Simulation summary

At the HISS level, CrZnF6 in R-3 (-2.4% uniaxial strain parallel to [0001]) shows a V/N of 12.8 Å3/atom.
According to PET-MAD-S 1.6 (machine-learned potential), InCsSe in Cmcm has a V/N of 36.5 Å3/atom.
According to SevenNet-l3i5 (machine-learned potential), Tb2B in R-3m (remark: doubtful: it relaxed to a cell whose proportions differ from the given one's by over 8%) has a V/N of 25.0 Å3/atom.
According to PBEsol, Fe2MnGd2 in Immm (under 7.5 GPa pressure) has a V/N of 16.0 Å3/atom.
According to LCBOP (force field), cubic diamond (C) (+1.2% uniaxial strain parallel to [111]) has a V/N of 5.7 Å3/atom. In experiments on unstrained C (Fd-3m), the volume is 5.67 Å³/atom (323 K, diffraction).
At the AM05 level, Mo2NiRh in Pmm2 shows a V/N of 13.5 Å3/atom.
At the r²SCAN level, TiHf2N2 in R-3m shows a V/N of 13.0 Å3/atom.
According to PET-OMat-S (machine-learned potential), Ag2GeS2Te in Imm2 has a V/N of 25.9 Å3/atom.
At the OFR2 level, Ga3BP4 in P-4m2 shows a V/N of 17.7 Å3/atom.
At the rVV10 level, SnIn2F4 in I4/mmm shows a V/N of 19.2 Å3/atom.
According to r²SCAN, CuAuCs4As2 in C2/m (-0.75% uniaxial strain parallel to [100]) has a V/N of 35.8 Å3/atom.
According to r²SCAN+D3(BJ), Sb2SSeTe in P21/m (ε_biax = +3% in the (010) plane) has a V/N of 30.4 Å3/atom.
At the r²SCAN+SOC level, ZnLaGe in P-6m2 shows a V/N of 23.2 Å3/atom.
At the MACE-MPA-0 (machine-learned potential) level, InCuSb in P4/nmm shows a V/N of 23.2 Å3/atom.
According to r²SCAN, InAuMg in F-43m has a V/N of 22.4 Å3/atom.
At the HISS+SOC level, ScTi2N3 in P-3m1 shows a V/N of 9.8 Å3/atom.